{"compound": "AgAuIn2Pd2", "space_group": "P3m1, no. 156", "system": "under biaxial strain of +3% in the (0001) plane, other dimensions fixed", "method": "AM05", "theoretical band gap [eV]": 0.0}
{"compound": "rhombohedral vanadium sesquioxide", "method": "DFT-PBEsol", "remark": "doubtful", "refractive index at 193 nm": 2.356}
{"compound": "Co3CrS4", "space_group": "P-43m, no. 215", "system": "biaxial ε_∥ = +1%, (001) plane", "method": "PBEsol+DMFT", "theoretical band gap [eV]": 0.0}
{"compound": "Co2Fe", "space_group": "I4/mcm, no. 140", "method": "DFT-PBEsol", "density [g/cm³]": 8.755, "mean distance to the nearest neighbour [Å]": 2.250, "lattice constant a [Å]": 5.485, "lattice constant c [Å]": 4.380, "mean distance from the Fe site to its 10 nearest neighbours [Å]": 2.331}
{"compound": "RbTl2TaSe4", "space_group": "I-42m", "method": "DFT-PBEsol", "lattice constant a [Å]": 7.800, "lattice constant c [Å]": 8.219, "density [g/cm³]": 6.582, "mean distance to the nearest neighbour [Å]": 2.717}
{"compound": "In5As3S3", "space_group": "Pmm2", "system": "+1.2% biaxial strain in the (010) plane", "method": "DFT-HSE06", "theoretical smallest direct gap [eV]": 1.056, "energy relative to the unstrained cell [meV/atom]": 2.074, "mean in-plane stress, positive in tension [GPa]": 0.989}
{"compound": "Cs2I6LiY", "space_group": "Fm-3m, no. 225", "system": "+2% uniaxial strain parallel to [110]", "method": "DFT-r2SCAN", "theoretical band gap [eV]": 3.4}
{"compound": "β-SrSi2", "space_group": "I41/amd", "method": "DFT-r2SCAN", "formation energy [eV per atom]": -0.4, "experiment": "formation enthalpy = -120.9 kJ/mol (298 K, Knudsen effusion mass spectrometry and weight loss)"}
{"compound": "FeLaSi3", "space_group": "I4mm, no. 107", "system": "-3% uniaxial strain parallel to [110]", "method": "optB88-vdW", "theoretical band gap [eV]": 0.0}
{"compound": "Pb3S9SrTa2", "space_group": "P-3m1, no. 164", "method": "GW (G0W0 from r2SCAN)", "theoretical smallest direct gap [eV]": 1.449}
{"compound": "Co2FeSi", "space_group": "P42/mmc, no. 131", "method": "BEEF-vdW", "volume [Å³ per atom]": 11}
{"compound": "4Hc-tantalum diselenide", "system": "biaxial ε_∥ = -0.5%, (0001) plane", "method": "HSE06+D3(BJ)", "density of states within about 0.4 eV of the Fermi level [states/eV per atom]": 0.504}
{"compound": "rhenium oxytetrafluoride", "space_group": "C2/c, no. 15", "method": "rVV10", "shear modulus (Hill average) [GPa]": 8.90, "Young's modulus (Hill average) [GPa]": 22.80, "Poisson's ratio (Hill average)": 0.282}
{"compound": "Ga2LaPt", "space_group": "Cmmm, no. 65", "system": "under biaxial strain of -4.5% in the (010) plane, other dimensions fixed", "method": "DFT-PBEsol", "density of states within about 0.2 eV of the Fermi level [states/eV per atom]": 0.552, "energy relative to the unstrained cell [meV/atom]": 68.53, "mean in-plane stress, positive in tension [GPa]": -12.74}
{"compound": "Ag2Ca3Ga", "space_group": "P4/mmm, no. 123", "system": "under biaxial strain of +2% in the (100) plane, other dimensions fixed", "method": "DFT-r2SCAN", "mean distance to the nearest neighbour [Å]": 3.220, "shortest distance from Ag to its first shell of neighbours [Å]": 3.232, "longest distance from Ag to its first shell of neighbours [Å]": 3.235}
{"compound": "Fe2Pd8Ga", "space_group": "C2/m", "method": "PBEsol+SOC", "magnetic moment [μB per atom]": 0.7}
{"compound": "MnRh4CuGa2", "space_group": "P4/mmm", "method": "DFT-PBEsol", "theoretical band gap [eV]": 0.0}
{"compound": "CrCo3S6", "space_group": "R-3", "method": "N12", "theoretical band gap [eV]": 0.0}
{"compound": "Pb2CdSnSe2S2", "space_group": "Pm", "system": "+1.6% biaxial strain in the (100) plane", "method": "SOGGA11", "theoretical band gap [eV]": 0.0}
{"compound": "O4TaTi", "space_group": "P21212, no. 18", "method": "DFT-PBEsol", "density of states within about 0.4 eV of the Fermi level [states/eV per atom]": 0.557, "spin polarisation near the Fermi level [%]": 43.95, "largest spin moment on one atom [μB]": 0.594, "energy relative to the P21/c order [meV/atom]": 5.279}
{"compound": "Ag2ClI", "space_group": "P3m1, no. 156", "system": "+0.5% uniaxial strain parallel to [11-20]", "method": "DFT (LDA)", "volume [Å³ per atom]": 28}
{"compound": "Au8InSn2", "space_group": "C2/m", "system": "-0.75% biaxial strain in the (001) plane", "method": "HISS", "density of states within about 0.4 eV of the Fermi level [states/eV per atom]": 0.258}
{"compound": "CdH6Sr2", "space_group": "P-3m1, no. 164", "system": "lattice fixed to that of Sr2MgH6", "method": "mBEEF", "hole mass (harmonic mean over directions) [m_e]": 0.454}
{"compound": "Ag3Cu5", "space_group": "Cm, no. 8", "method": "EAM (force field)", "lowest optical phonon at the zone centre (negative if imaginary) [cm⁻¹]": 50.81}
{"compound": "Ru2SiTi", "space_group": "Fm-3m, no. 225", "system": "+1% uniaxial strain parallel to [110]", "method": "DFT-r2SCAN", "energy relative to the unstrained cell [meV/atom]": 1.350, "uniaxial stress, positive in tension [GPa]": 3.535}
{"compound": "MoPt3", "space_group": "Pmmm, no. 47", "method": "DFT-PBEsol", "formation energy [eV per atom]": -0.3}
{"compound": "Cu7W6", "space_group": "R-3m, no. 166", "system": "+2% uniaxial strain parallel to [1-100]", "method": "DFT-r2SCAN", "lattice constant a [Å]": 4.857, "lattice constant c [Å]": 25.80, "density [g/cm³]": 14.87, "mean distance to the nearest neighbour [Å]": 2.477, "shortest distance from W to its first shell of neighbours [Å]": 2.428, "longest distance from W to its first shell of neighbours [Å]": 3.084}
{"compound": "W3Mo4", "space_group": "Fmm2", "method": "DFT-PBEsol", "density of states within about 0.2 eV of the Fermi level [states/eV per atom]": 0.579}
{"compound": "Ra4SrTe5", "space_group": "R-3m, no. 166", "method": "DFT-r2SCAN", "hole mass (harmonic mean over directions) [m_e]": 0.440}
{"compound": "Mg5Zr3", "space_group": "I4/mmm, no. 139", "method": "DFT-r2SCAN", "formation energy [eV per atom]": 0.1}
{"compound": "AuCu3DyIn", "space_group": "R3m, no. 160", "method": "GAM", "magnetic moment [μB per atom]": 0.8}
{"compound": "Cl5Fr4IK2", "space_group": "P-3m1, no. 164", "method": "DFT-PBEsol", "electron effective mass [electron masses]": 0.39}